Simulation summary

| compound | symmetry | case | measured | method | remark | result |
|---|---|---|---|---|---|---|
| magnesium hafnate (MgHfO3) | #148 | - | - | SCAN+rVV10 | - | calculated smallest valence-to-conduction band gap at the same k-point 5.647 eV |
| FrAu3SeS | #8 | - | - | rev-vdW-DF2 | - | calculated Eg 1.7 eV |
| GeS2 | I-42d | -1.2% biaxial strain in the (110) plane | unstrained GeS2 (I-42d): volume = 22.88 Å³/atom (diffraction) | HSE | - | cell volume per atom 24 Å^3/atom |
| Li6AgAuO2 | P-6m2 | - | - | HSE | without LO-TO splitting | maximum zone-center phonon frequency (no LO-TO splitting) 704 cm^-1 |
| ordered Hf0.2Zr0.8Se2 | #164 | - | - | r2SCAN+rVV10 | - | cell volume per atom 26 Å^3/atom |
| Li2SiO3 | Cc | - | Li2SiO3 (amorphous): refractive index = 1.559 (at 589 nm, glass) | GGA-PBEsol | - | minimum optical phonon frequency ω_min at the Γ point (imaginary modes negative) 184.8 cm^-1; mean electronic dielectric constant ε∞ 2.738; long-wavelength index of refraction (isotropic average) 1.655 |
| ordered Au2AgZn0.5Cd0.5 | #139 | +3% [110] uniaxial strain | - | r²SCAN | without LO-TO splitting | maximum zone-center phonon frequency (no LO-TO splitting) 156 cm^-1 |
| LaCu2GeSi | #107 | - | - | HISS | - | cell volume per atom 18 Å^3/atom |
| spinel magnesium orthogermanate | - | uniaxial ε_[001] = +3%, ε⊥ = 0 | - | r²SCAN | - | minimum optical phonon frequency ω_min at the Γ point (imaginary modes negative) 196.5 cm^-1 |
| ordered Sc4ZrZn0.5Hg0.5 | #139 | +2% [110] uniaxial strain | - | mBEEF | - | calculated Eg 0.0 eV |
| CsBrF2 | P63/mmc | - | - | LDA | - | E_f -2.0 eV per atom |
| PtNi5 | #187 | -1.5% (0001) biaxial strain | - | HSEsol | - | net magnetization 0.8 Bohr magnetons per atom |
| TeSeO4 | #46 | - | TeSeO4 (P1): volume = 15.14 Å³/atom (diffraction) | r²SCAN | - | cell volume per atom 16 Å^3/atom |
| Hf3ZrCN3 | #107 | - | - | HSE | - | DOS near EF (about ±0.2 eV) 0.217 states/eV per atom |
| AuSn | #139 | - | AuSn (P63/mmc): formation enthalpy = -30.8 kJ/mol, or -0.1596 eV/atom (solution calorimetry) | GGA-PBEsol | - | E_f -0.1 eV per atom |
| Yb2AgRu3Si4 | #21 | - | - | GGA-PBEsol | - | longitudinal acoustic velocity (polycrystalline average) 5.155 km/s; transverse wave speed cT in a polycrystalline solid 2.835 km/s; Debye temperature from elastic constants 369.3 K |